DFT results

At the DFT (PBEsol) level, Be2S3TeZn2 (Cm) shows a ΔEf of -0.7 eV/atom.

According to DFT (PBEsol), HfFe2Al (P4/mmm) has a ΔEf of -0.3 eV/atom.

At the PET-OMAD-S (machine-learned potential) level, TlCdInBr6 (P312) shows a ΔEf of -0.9 eV/atom.

According to r2SCAN meta-GGA, TaPd3 (P21/m) has a ΔEf of -0.5 eV/atom. Experimentally, TaPd3 (I4/mmm) has a formation enthalpy of -144.4 kJ/mol (direct synthesis calorimetry at 1473 K).

At the DFT (PBEsol) level, GeO5Y2 (C2/c) shows a ΔEf of -3.0 eV/atom.

At the r2SCAN meta-GGA level, Hg3Se2Te (Cmc21) shows a ΔEf of -0.2 eV/atom.

At the HSE06 hybrid DFT level, PdSbTi6 (Pm-3) shows a ΔEf of -0.4 eV/atom.

According to r2SCAN meta-GGA, Zr4N5 (I4/m) has a ΔEf of -1.8 eV/atom.

At the HSE06 hybrid DFT level, GeO6SrTe (P312) shows a ΔEf of -1.9 eV/atom.

According to r2SCAN meta-GGA, KSe4TaTl2 (I-42m) has a ΔEf of -0.9 eV/atom.

According to HSE06 hybrid DFT, TeZn (Pmmn) (remark: doubtful: it includes the strain energy of another functional's geometry) has a ΔEf of -0.5 eV/atom. Experimentally, TeZn (F-43m) has a formation enthalpy of -28.5 kcal/mol, or -0.618 eV/atom (298 K).

According to HSE06 hybrid DFT, Ca4GeSe2Te3 (P1) has a ΔEf of -1.6 eV/atom.

At the DFT (PBEsol) level, PtSbSe (P3m1) shows a ΔEf of -0.4 eV/atom.

At the MACE-MPA-0+D3(BJ) (machine-learned potential) level, BiSb2ScSe6 (Cm) shows a ΔEf of -0.7 eV/atom.

At the r2SCAN meta-GGA level, MgRhZn (I4/mmm) shows a ΔEf of -0.4 eV/atom.

At the MS1 level, AgIn2SbTe2 (Cmc21) (remark: doubtful: it includes the strain energy of another functional's geometry) shows a ΔEf of -0.2 eV/atom.

According to MS-B86bl, CY2 electride (R-3m) (remark: doubtful: it includes the strain energy of another functional's geometry) has a ΔEf of -0.4 eV/atom.

At the HSE06 hybrid DFT level, ε-Ti2N (P42/mnm) (remark: doubtful: it includes the strain energy of another functional's geometry) shows a ΔEf of -1.4 eV/atom. As measured, it has a formation enthalpy of -397.4 kJ/mol (handbook value quoted as experimental).

According to r2SCAN+rVV10, Ba2NiRh (R3m) has a ΔEf of -0.1 eV/atom.

At the r2SCAN meta-GGA level, InNSc2 (Cmcm) shows a ΔEf of -1.3 eV/atom.

According to rev-vdW-DF2, a two-dimensional (2D) nanosheet of Nb3Te2 (I4/mmm) (1 layer) has a ΔEf of -0.3 eV/atom.

According to HSE06 hybrid DFT, AuCoCuSn3 (P-3m1) (remark: doubtful: it includes the strain energy of another functional's geometry) has a ΔEf of 0.0 eV/atom.

According to mBEEF, CIn2Ni6 (Fm-3m) (remark: doubtful: it includes the strain energy of another functional's geometry) has a ΔEf of -0.1 eV/atom.

According to r2SCAN+rVV10, CrCu2Na2Te4 (C2/m) has a ΔEf of -0.5 eV/atom.

According to AM05, In3Ga2AsSb4 (Imm2) (remark: doubtful: it includes the strain energy of another functional's geometry) has a ΔEf of -0.1 eV/atom.

At the DFT (PBEsol) level, Mo3Si3Ti2 (Ibam) shows a ΔEf of -0.7 eV/atom.

According to HSE06 hybrid DFT, C4Fe4LuSc (F222) has a ΔEf of 0.3 eV/atom.

At the rVV10 level, a two-dimensional (2D) nanosheet of CoC4N2H8O4 (C2/m) (1 layer) shows a ΔEf of -0.5 eV/atom.

According to HSE06 hybrid DFT, Cu2RuSc8 (C2/m) (remark: doubtful: it includes the strain energy of another functional's geometry) has a ΔEf of -0.3 eV/atom.

At the DFT (PBEsol) level, Al8IrRh5 (P2/m) shows a ΔEf of -0.9 eV/atom.

At the optB88-vdW level, CoNb3Ru2Si3 (Amm2) (remark: doubtful: it includes the strain energy of another functional's geometry) shows a ΔEf of -0.6 eV/atom.

According to MACE-MPA-0 (machine-learned potential), NO2SrTa (Pmc21) has a ΔEf of -2.5 eV/atom.